{"formula": "MoW₃S₅Se₃", "sg": "No. 156", "case": "ε = +1.6% along [112̄0], all other strain components zero", "xc": "DFT (LDA)", "calculated direct band gap [eV]": 1.092}
{"formula": "CsClF", "sg": "No. 139", "xc": "DD-r2SCANH", "calculated direct band gap [eV]": 7.316}
{"formula": "Sr₄AsBiO", "sg": "No. 107", "case": "at the lattice parameters of Sr₄SbBiO", "xc": "DFT-HSE06", "calculated direct band gap [eV]": 1.596}
{"formula": "ScAlO3", "sg": "Pmc21", "xc": "DFT-HSE06", "calculated direct band gap [eV]": 5.505}
{"formula": "ZrCa₆S₈", "sg": "No. 225", "xc": "r2SCAN+rVV10", "calculated direct band gap [eV]": 2.447}
{"formula": "AlMg₂AgS₄", "sg": "No. 121", "xc": "DD-r2SCANH", "calculated direct band gap [eV]": 4.590}
{"formula": "CdP₂", "sg": "No. 98", "xc": "DFT-PBEsol", "calculated direct band gap [eV]": 1.506, "experimental value": "CdP2 (P43212): band gap = 2.02 eV (single crystal, 293 K)"}
{"formula": "NaKTeBr₆", "sg": "No. 149", "case": "uniaxial [112̄0] strain of -0.5%", "xc": "DFT-HSE06", "calculated direct band gap [eV]": 3.312}
{"formula": "AgSbF₆", "sg": "No. 148", "case": "at 6 GPa", "xc": "HISS", "calculated direct band gap [eV]": 4.975}
{"formula": "Zn₃MgSe₃Te", "sg": "No. 156", "xc": "DFT-HSE06", "calculated direct band gap [eV]": 1.514}
{"formula": "Ag₆SrF₈", "sg": "No. 148", "case": "uniaxial [11̄00] strain of +1.5%", "xc": "RS-DDH", "calculated direct band gap [eV]": 3.464}
{"formula": "AlB₃N₄", "sg": "No. 215", "case": "at 8 GPa", "xc": "DFT-HSE06", "calculated direct band gap [eV]": 5.057}